First-principles data

K2CaCl4 [C2/m, #12] was studied in r2SCAN, where its calculated band gap equals 5.77 eV. mercury(II) molybdate [C2/c, #15] was studied in PBEsol, where its calculated band gap equals 2.13 eV. Within vdW-DF-cx, In2GaAs3 [P3m1] is found to have a calculated band gap of 0.00 eV. TiGe3O8 [C222] was studied in HSE06, where its calculated band gap equals 4.81 eV. TiMoRu3Ir3 [P4mm] (on the lattice of TiMoRu3Ni3) was studied in WC, where its calculated band gap equals 0.00 eV. Within HSE06, ZnSiPSb [I212121, #24] is found to have a calculated band gap of 1.10 eV. Within PBEsol, NbHfC [P3m1, #156] is found to have a calculated band gap of 0.00 eV. Within PBEsol, KBaBi [F-43m, #216] is found to have a calculated band gap of 0.71 eV. CoCuAu8 [Cmmm, #65] was studied in PBEsol (remark: not the ground state), where its calculated band gap equals 0.00 eV. Within PBE0, Ga2CS [P-4m2, #115] (cell parameters taken from Al2CS) is found to have a calculated band gap of 1.70 eV. NaY2AgSe4 [P2/m, #10] (uniaxially strained by -3% along [010]) was studied in HSE06, where its calculated band gap equals 2.26 eV. Within HSE06, ordered Sr0.5Ca0.5S [R-3m, #166] is found to have a calculated band gap of 3.42 eV. GeSnSSe [Cm, #8] was studied in r2SCAN (remark: doubtful: it relaxed to a cell whose proportions differ from the given one's by over 8%), where its calculated band gap equals 1.27 eV. Within r2SCAN+SOC, ScNbP2 [R-3m] (on the lattice of ScZrP2) is found to have a calculated band gap of 0.00 eV. Within DD-RSH-CAM, aluminum tetraoxycarbide [Cmc21, #36] is found to have a calculated band gap of 6.74 eV. CoAl4 [I4/mmm, #139] (+3.38% shear deformation between [110] and [001]) was studied in HSE06, where its calculated band gap equals 0.00 eV. BaAg2Si2 [I4/mmm, #139] was studied in r2SCAN-L, where its calculated band gap equals 0.00 eV. Measurements on unstrained Ca2InSbO6 (P21/c) find a band gap of 4.5 eV (powder, diffuse reflectance). Ca2InSbO6 [C2/m] (-1.6% biaxial strain in the (100) plane) was studied in HSE06, where its calculated band gap equals 3.95 eV. Within revTPSS, Hf2NiAu [P4mm] is found to have a calculated band gap of 0.00 eV. When unstrained MgO (Fm-3m) is measured, the band gap is 7.8 eV (direct). Within r2SCAN, periclase (magnesium oxide) (+2.25% strain along [111], no Poisson relaxation) is found to have a calculated band gap of 5.44 eV. Ge8SiC [Imm2] (-3.6% biaxial strain in the (001) plane) was studied in vdW-DF-C09, where its calculated band gap equals 0.00 eV. Within HSE06, Sn2PbSi [P-6m2] (-2% uniaxial strain along [0001]) is found to have a calculated band gap of 0.00 eV. Within vdW-DF-cx, Sr2HfO4 [Pbam] (+3% biaxial strain in the (001) plane, other dimensions held) is found to have a calculated band gap of 3.43 eV. Within BEEF-vdW, SrCaMg4Zn2Sn2 [Amm2, #38] is found to have a calculated band gap of 0.00 eV.